{"compound": "Sr3CaSb4N4", "space_group": "Cm", "method": "hybrid DFT (HSE06)", "average volume per atom [Å^3/atom]": 23.1}
{"compound": "chalcopyrite InCuSe2", "system": "(110)-plane biaxial strain: +2.4%", "method": "PET-OMat-S (machine-learned potential)", "lowest zone-center optical phonon frequency (negative if imaginary) [cm-1]": 55.39}
{"compound": "In4BAs2PSb2", "space_group": "Cm, monoclinic", "system": "(001)-plane biaxial strain: -2.4%", "method": "hybrid DFT (HSE06)", "average volume per atom [Å^3/atom]": 25.9}
{"compound": "orthorhombic NiGe", "space_group": "Pnma", "system": "-0.8% biaxial strain in the (010) plane", "method": "MACE-MPA-0 (machine-learned potential)", "strain-induced change in total energy [meV/atom]": 0.592, "average in-plane stress (tensile positive) [GPa]": -0.863}
{"compound": "SiC", "space_group": "Imm2, orthorhombic", "expt.": "SiC (24-layer polytype, R3m): volume 10.37 Å³/atom (diffraction)", "method": "GFN1-xTB (tight binding)", "average volume per atom [Å^3/atom]": 12.1}
{"compound": "Al5N2PAs2", "space_group": "R3m, rhombohedral", "method": "PET-OMAD-S (machine-learned potential)", "formation energy [eV atom⁻¹]": -0.51}
{"compound": "GaSc2YC", "space_group": "P4/mmm, tetragonal", "method": "r²SCAN+rVV10", "D(E) averaged from about 0.2 eV below to about 0.2 eV above EF [states/eV per atom]": 0.148}
{"compound": "In2Cu", "space_group": "Fm-3m, cubic", "method": "DFT (r2SCAN)", "remark": "without LO-TO splitting", "highest-frequency Γ mode without LO–TO splitting [cm-1]": 156}
{"compound": "Ga2Pt2ScLa", "space_group": "P-3m1, trigonal", "method": "DFT-PBEsol", "bulk resistivity at room temperature [uOhm cm]": 36.2}
{"compound": "Al9Mo2Nb", "space_group": "Fmmm, orthorhombic", "method": "PET-OMAD-S (machine-learned potential)", "formation energy [eV atom⁻¹]": -0.32}
{"compound": "SnInAu2", "space_group": "I-4m2, tetragonal", "method": "DFT (LDA)", "D(E) averaged from about 0.2 eV below to about 0.2 eV above EF [states/eV per atom]": 0.347, "Fermi-surface average of vF [10⁵ m/s]": 10.10}
{"compound": "iridarsenite (IrAs2)", "space_group": "P21/c, monoclinic", "expt.": "volume 17.34 Å³/atom (diffraction)", "method": "PET-OMat-S (machine-learned potential)", "average volume per atom [Å^3/atom]": 18.1}
{"compound": "I4Br3F", "space_group": "Imm2, orthorhombic", "method": "PET-MAD-S 1.6+D3(BJ) (machine-learned potential)", "bulk modulus K [GPa]": 9}
{"compound": "Ca2SrBaO2Te2", "space_group": "P3m1, trigonal", "system": "(0001)-plane biaxial strain: +1.2%", "method": "CHGNet 0.3.0 (machine-learned potential)", "average volume per atom [Å^3/atom]": 30.2}
{"compound": "Cd2BeSTe2", "space_group": "P63mc, hexagonal", "method": "PET-OMat-S+D3(BJ) (machine-learned potential)", "average volume per atom [Å^3/atom]": 26.9}
{"compound": "CdZnMg4As4", "space_group": "Cm, monoclinic", "method": "DFT-PBEsol", "bulk modulus K [GPa]": 54}
{"compound": "Mg2Be2STe3", "space_group": "Pmm2, orthorhombic", "method": "HISS", "average volume per atom [Å^3/atom]": 24.9}
{"compound": "Nb4AsP3", "space_group": "Cm", "method": "DFT-PBEsol", "D(E) averaged from about 0.4 eV below to about 0.4 eV above EF [states/eV per atom]": 0.265, "Voigt–Reuss–Hill shear modulus [GPa]": 111.4, "VRH-averaged elastic modulus E [GPa]": 280.9, "Hill-averaged Poisson ratio": 0.261, "longitudinal sound velocity vl (polycrystalline) [km/s]": 7.005, "polycrystalline transverse sound velocity [km/s]": 3.982}
{"compound": "Ga4CdSb4S", "space_group": "R3m, rhombohedral", "method": "DFT (r2SCAN)", "D_calc [g cm⁻³]": 5.360, "mean NN distance [Å]": 2.578, "lattice constant a [Å]": 4.311, "c-axis lattice parameter [Å]": 52.57, "S-site bond length averaged over the 4 nearest neighbours [Å]": 2.566}
{"compound": "AuNb2C", "space_group": "R-3m, rhombohedral", "method": "hybrid DFT (HSE06)", "remark": "without LO-TO splitting", "highest-frequency Γ mode without LO–TO splitting [cm-1]": 668}
{"compound": "HfNb3C2P2", "space_group": "P3m1", "method": "hybrid DFT (HSE06)", "theoretical band gap [eV]": 0.00}
{"compound": "GaYH6", "space_group": "R-3m, rhombohedral", "system": "(0001)-plane biaxial strain: +2%", "method": "DFT (r2SCAN)", "theoretical band gap [eV]": 0.00}
{"compound": "PbSn3Cl4I4", "space_group": "P1, triclinic", "method": "rVV10", "remark": "doubtful: it relaxed to a cell whose proportions differ from the given one's by over 8%", "electron effective mass [m₀]": 0.40}
{"compound": "Nb2N", "space_group": "R-3m, rhombohedral", "method": "DFT-PBEsol", "ρλ perpendicular to the c-axis [10⁻¹⁶ Ω m²]": 9.180, "ρλ along the c-axis [10⁻¹⁶ Ω m²]": 7.980}
{"compound": "W2P3", "space_group": "P-6m2, hexagonal", "method": "LAK", "average volume per atom [Å^3/atom]": 15.9}
{"compound": "FeLu3Sb", "space_group": "Pm-3m, cubic", "method": "DFT-PBEsol", "theoretical band gap [eV]": 0.00}
{"compound": "V2S5", "space_group": "P21/m", "system": "+1% biaxial strain in the (001) plane", "method": "DFT (LDA)", "theoretical band gap [eV]": 0.00}
{"compound": "Sn2Ir2Al", "space_group": "P-3m1, trigonal", "method": "vdW-DF-cx", "D(E) averaged from about 0.2 eV below to about 0.2 eV above EF [states/eV per atom]": 0.238}
{"compound": "Ni5Nb", "space_group": "Cmmm, orthorhombic", "method": "hybrid DFT (HSE06)", "formation energy [eV atom⁻¹]": -0.07}
{"compound": "1T-TiS2", "space_group": "P-3m1, trigonal", "method": "r²SCAN+rVV10", "theoretical lowest direct band-gap energy E_dir [eV]": 0.636}
{"compound": "Pt2Ti2Ca", "space_group": "I4/mmm, tetragonal", "system": "lattice fixed to that of CaZr2Pt2", "method": "DFT (r2SCAN)", "mean NN distance [Å]": 2.828, "Ti-site bond length averaged over the 4 nearest neighbours [Å]": 2.651}
{"compound": "Ca2MgNAs", "space_group": "P4/mmm", "method": "DFT-PBEsol", "average volume per atom [Å^3/atom]": 18.8}